First-principles data

| Compound | Space group | Case | Theory | Remark | Calculated Eg [eV] | experiment |
|---|---|---|---|---|---|---|
| CsK2MnSe4 | I-42m | spins 120° spiral | HSE06 | - | 1.43 | - |
| Ag3VTe4 | P-43m, #215 | - | HSE06 | - | 1.36 | - |
| MnAl | Pm-3m | - | LAK | - | 0.00 | - |
| In2Si2O7 | C2/m | -1.5% biaxial strain in the (010) plane | DD-RSH-CAM | - | 6.68 | - |
| B2 TiRu | Pm-3m | +1.5% uniaxial strain along [111] | HSE06 | - | 0.00 | unstrained TiRu (B2, Pm-3m): band gap 0 eV (a metal, no gap) |
| MgPd6Ga | P4/mmm, #123 | - | LDA | - | 0.00 | - |
| WRu | Pmma, #51 | - | WC | - | 0.00 | WRu (phase not stated): band gap 0 eV (a metal, no gap) |
| Pb3SeTe2 | P-3m1, #164 | - | GW (G0W0 from HSE06) | - | 1.12 | - |
| La2NiPtO6 | C2/m | spins 120° spiral | LDA+U | - | 1.58 | - |
| C6F15P | R-3, #148 | - | r2SCAN+D3(BJ) | - | 5.29 | - |
| Fe2Pd2Ni5 | C2/m, #12 | biaxial ε∥ = +1.5%, (010) plane | HSE06 | - | 0.00 | - |
| Na2CoNiO4 | C2/m, #12 | [100], [010] shear strain component = +3.6% | LDA | - | 0.00 | - |
| Zr3GeO8 | I-42m, #121 | pressurized to 3 GPa | PBEsol | - | 4.06 | - |
| Ta3SnC4 | Pm, #6 | - | r2SCAN | - | 0.00 | - |
| LuPt3Ge | P4mm | - | r2SCAN+rVV10 | - | 0.00 | - |
| ScBr3 (scandium(III) bromide) | P6_3/m, #176 | - | r2SCAN | - | 2.89 | ScBr3 (R-3): optical gap 3.5 eV (p to d band edge, approximate, optical absorption) |
| ZrSnS4 | Imm2, #44 | - | HSE06 | - | 1.73 | - |
| Yb2PdPtSb2 | P-4m2, #115 | - | HSE06 | - | 0.00 | - |
| MgFeCl6 | R-3, #148 | antiferromagnetic order between adjacent (0001) planes | SOGGA | - | 0.00 | - |
| Sr2Cu2SiGe3 | Amm2 | - | HSE06 | - | 0.00 | - |
| Ge3SeTe2 | P-3m1 | - | Hartree-Fock | - | 4.10 | - |
| Cu2SnTe3 | Imm2 | at 1 GPa | HSE12s | doubtful | 0.35 | - |
| HfSeS | P-3m1, #164 | - | TASK | - | 1.14 | - |
| In2GaAlSe4 | I-4 | - | B1WC | - | 2.07 | - |
| AlSiO3 | P-31m | +1.5% biaxial strain in the (0001) plane | r2SCAN0 | - | 7.90 | - |
| Zn4PbTe5 | R-3m, #166 | - | HSE06 | - | 0.00 | - |
| Mo3GaC2 | P63/mmc | on the lattice of Cr3GaC2 | HSE06 | - | 0.00 | - |
| TaP (tantalum monophosphide) | Cmcm, #63 | biaxially strained by +2% in the (001) plane, cell otherwise fixed | PBEsol | - | 0.00 | unstrained TaP (I41md): band gap 0 eV (metallic, no gap) |
| ordered Mg0.5Zn0.5Se | Cm, #8 | - | PBEsol | - | 1.57 | - |
| Pb2CdZnSe4 | Pm, #6 | pressurized to 2 GPa | DSH | - | 1.81 | - |
| chalcopyrite AgInSe2 | I-42d | +1% biaxial strain in the (110) plane, other dimensions held | LDA | - | 0.00 | unstrained AgInSe2 (chalcopyrite, I-42d): band gap 1.24 eV (300 K) |
| SrPb5Se6 | C2/m | on the lattice of SrCa5Se6 | HSE06 | - | 1.15 | - |